Benchmark for YAlSi (Cmcm)

Volume: calculated: PET-MAD-S 1.6 (machine-learned potential) 19.62 Å³/atom; LDA 18.6 Å³/atom; MACE-MPA-0 (machine-learned potential) 19.56 Å³/atom; vdW-DF-cx 20.45 Å³/atom; HSE06 21.84 Å³/atom; PBE 19.68 Å³/atom; PET-OMat-S (machine-learned potential) 19.71 Å³/atom; PBEsol 19.16 Å³/atom; PET-OMAD-S (machine-learned potential) 19.11 Å³/atom; optB86b-vdW 19.51 Å³/atom; AM05 20.98 Å³/atom; SevenNet-l3i5 (machine-learned potential) 19.71 Å³/atom; r2SCAN+rVV10 19.46 Å³/atom; r2SCAN 19.58 Å³/atom | experiment: 19.57 Å³/atom (diffraction)